Calculated properties

Task: estimate the DFT-r2SCAN result for wurtzite InAs (space group P6₃mc, no. 186) (uniaxial strain ∥ [0001]: -0.8%).
Answer: strain-induced change in total energy 0.581 meV/atom and uniaxial normal stress (compression negative) -0.817 GPa

Q: What does DFT-r2SCAN give for Sc₂AlF₉ (space group P-3m1, no. 164) (biaxial ε∥ = -0.8%, (0001) plane)?
A: The static dielectric constant κ is 6.4.

Task: estimate the DFT-r2SCAN result for Pd₂CdCu₃ (space group P4/mmm, no. 123).
Answer: mean density of states in a window of roughly ±0.2 eV centred on EF 0.276 states/eV per atom, Drude plasma energy ħω_p averaged over directions 6.340 eV, ab-plane unscreened plasma frequency 6.592 eV, c-axis Drude plasma frequency 5.805 eV, ρ × λ (directional average) 10.88 10⁻¹⁶ Ω m² and ρ0λ within the basal plane 9.940 10⁻¹⁶ Ω m²

Q: What does DFT (LDA) give for Mg₂GeZn₂O₅ (space group R3m, no. 160)?
A: The mean atomic volume is 12.3 Å³/atom.

Task: estimate the DD-RSH-CAM result for HgZn3Se4 (space group P3m1) (on the lattice of HgZn3S4).
Answer: calculated band gap Eg 2.07 eV

Q: What does DFT-PBEsol give for Ga₂TaAsO₈ (space group Cmmm, no. 65) (biaxial ε∥ = -1.2%, (010) plane)?
A: The mean atomic volume is 10.1 Å³/atom.

Q: What does r2SCAN+SOC give for PtPb (space group P6₃/mmc, no. 194)?
A: The calculated band gap Eg is 0.00 eV.

Task: estimate the PET-OMat-S (machine-learned potential) result for Ti₆Al₂N (space group P-3m1, no. 164).
Answer: single-crystal elastic constant C44 70.70 GPa, Poisson's ratio (Voigt–Reuss–Hill average) 0.265, polycrystalline longitudinal sound velocity 7.133 km/s, aggregate shear-wave velocity VS 4.031 km/s and Debye temperature ΘD from the average sound velocity 539.2 K

Q: What does SCAN give for LaSc₂O₄I (space group P4/mmm, no. 123) (remark: doubtful: the cell isn't fully relaxed)?
A: The electron effective mass m* is 0.76 mₑ.

Task: estimate the rVV10 result for Ca₂LaP₂ (space group R-3m, no. 166).
Answer: bulk modulus 29 GPa

Q: What does DFT-HSE06 give for Ga5P2As2Sb (space group I-4m2)?
A: The calculated band gap Eg is 1.33 eV.

Q: What does PET-OMat-S (machine-learned potential) give for Mg₃ZnIn₂ (space group P4/mmm, no. 123) (remark: doubtful: it relaxed to a cell whose proportions differ from the given one's by over 8%)?
A: The shear modulus (VRH average) is 9.04 GPa, the Hill Young's modulus EH is 25.26 GPa, the single-crystal elastic constant C11 is 52.05 GPa, the single-crystal elastic constant C12 is 29.85 GPa, the single-crystal elastic constant C13 is 40.14 GPa and the single-crystal elastic constant C33 is 47.08 GPa.

Q: What does DFT-HSE06 give for HfNb₂ (space group Cmmm, no. 65) (using the TaNb₂ cell parameters)?
A: The mean density of states in a window of roughly ±0.2 eV centred on EF is 0.946 states/eV per atom.

Task: estimate the optPBE-vdW result for Zr₂ZnGe (space group P4/mmm, no. 123).
Answer: formation energy per atom -0.37 eV/atom

Task: estimate the DFT-PBEsol result for SrCu₂SiSSe₃ (space group P1, no. 1) (remark: doubtful).
Answer: average ε∞ 7.873 and isotropically averaged refractive index n(λ → ∞) 2.806

Task: estimate the PET-OMat-S (machine-learned potential) result for Al₇NAs₆ (space group R3, no. 146).
Answer: shear modulus (VRH average) 43.46 GPa, Hill Young's modulus EH 109.6 GPa, single-crystal elastic constant C11 141.9 GPa, single-crystal elastic constant C12 46.86 GPa, single-crystal elastic constant C13 38.38 GPa and single-crystal elastic constant C33 158.0 GPa

Task: estimate the MACE-MPA-0+D3(BJ) (machine-learned potential) result for BaLa₂TiO₆ (space group R3, no. 146).
Answer: formation energy per atom -3.35 eV/atom

Task: estimate the rev-vdW-DF2 result for PtS₂Cl₂ (space group C2/m, no. 12) (uniaxial strain ∥ [010]: +2.4%) (remark: without LO-TO splitting).
Answer: ω_max(Γ) 431 cm⁻¹

Task: estimate the DFT-HSE06 result for RbBaCO₃F (space group P-6m2, no. 187).
Answer: calculated band gap Eg 5.68 eV

Task: estimate the vdW-DF-cx result for SnGeSiN4 (space group Imma) (remark: doubtful: it includes the strain energy of another functional's geometry).
Answer: formation energy per atom -0.26 eV/atom

Task: estimate the DFT-r2SCAN result for CaGaN (space group P4/mmm, no. 123).
Answer: mean density of states in a window of roughly ±0.2 eV centred on EF 0.283 states/eV per atom, mean Fermi speed 7.141 10⁵ m/s, Drude plasma energy ħω_p averaged over directions 5.008 eV, ab-plane unscreened plasma frequency 4.551 eV, c-axis Drude plasma frequency 5.815 eV and ρ × λ (directional average) 15.45 10⁻¹⁶ Ω m²

Task: estimate the r2SCAN+SOC result for CaLaIrIn (space group Amm2, no. 38).
Answer: mean atomic volume 27.0 Å³/atom

Task: estimate the PET-OMat-S (machine-learned potential) result for zircon-type LuPO4 (space group I41/amd) (+3% uniaxial strain along [001]).
Answer: average κL at 300 K 8.906 W/(m·K), phonon thermal conductivity κph in the plane normal to c at 300 K 8.218 W/(m·K), κL,c(300 K) 10.28 W/(m·K) and directionally averaged lattice thermal conductivity at 300 K without isotope scattering 8.921 W/(m·K)
In the lab, unstrained LuPO4 (I41/amd) shows a thermal conductivity of 11.97 W/(m K) (polycrystal, 98% dense, 293 K, from thermal diffusivity and specific heat).

Task: estimate the DFT-r2SCAN result for Ti4IrAu (space group P4/mmm).
Answer: basal-plane resistivity due to electron-phonon scattering at 300 K 39.01 μΩ·cm, c-axis electron-phonon resistivity at 300 K 92.69 μΩ·cm, electron-phonon coupling parameter 0.526 and electron MFP at 300 K 4.706 nm

Q: What does DFT-PBEsol give for CSi7 (space group R3m)?
A: The mean atomic volume is 17.5 Å³/atom.

Q: What does r2SCAN+D3(BJ) give for Cd₆S₂SeTe₃ (space group P3m1, no. 156)?
A: The calculated band gap Eg is 0.46 eV.

Q: What does mBEEF give for NiO (space group R-3m) (-3% uniaxial strain along [1-100], other dimensions held)?
A: The highest spin moment of any atom is 1.558 μ_B, the strain-induced change in total energy is 12.18 meV/atom and the uniaxial normal stress (compression negative) is -10.73 GPa.
Experimentally, unstrained NiO (rhombohedral, R-3m) has an ordered moment of 2 μB (for Ni, neutron diffraction).

Task: estimate the TM result for NiAl₄Ge (space group P4/mmm, no. 123).
Answer: mean atomic volume 16.4 Å³/atom

Task: estimate the DFT-r2SCAN result for LiIrS₂ (space group R-3m, no. 166).
Answer: formation energy per atom -0.84 eV/atom

Task: estimate the LAK result for NaLiZrSe₃ (space group C2/m, no. 12) (remark: doubtful: it includes the strain energy of another functional's geometry).
Answer: mixing energy relative to Na₂ZrSe₃ and Li₂ZrSe₃ in the C2/m structure 0.800 meV/atom

Q: What does DFT-PBEsol give for MgZnS₂ (space group P3m1, no. 156) (biaxial ε∥ = +1.2%, (0001) plane)?
A: The strain-induced change in total energy is 1.795 meV/atom and the mean in-plane stress (negative in compression) is 1.347 GPa.

Q: What does r2SCAN+D3(BJ) give for In₂BiSbS₂ (space group Cm, no. 8) (uniaxial strain ∥ [010]: -3%)?
A: The distance from indium to the furthest atom in its first coordination sphere is 2.858 Å and the mean transverse strain ε_trans is 0.897 %.